DFT-r2SCAN run on Ru₂Pt₂Cu₃CaO₁₂ in Pmmn finished: calculated band gap = 0.00 eV
r2SCAN+rVV10 run on Sn₈Sr₈K₈HCl₃₉ in P1 finished: calculated band gap = 3.11 eV
DFT-HSE06 run on Ag₂SiTeO₆ in R3 finished: calculated band gap = 2.47 eV
DFT-r2SCAN run on Cu3VO4 in I-42m finished: calculated band gap = 0.43 eV; vs lab value: optical gap 1.17 eV (roughly, at an unstated temperature, by diffuse reflectance, on a powder)
DFT-r2SCAN run on Ca2Ru2O7 in Fd-3m finished: calculated band gap = 0.15 eV
DFT-HSE06 run on BeSiO3 in Ibam finished: calculated band gap = 7.55 eV
r2SCAN+rVV10 run on Cd₃TeSe₂ in P3m1 finished: calculated band gap = 0.42 eV
G0W0 with spin-orbit coupling run on ReNb₇Ta₇RhO₄₀ in Cm finished: calculated band gap = 2.25 eV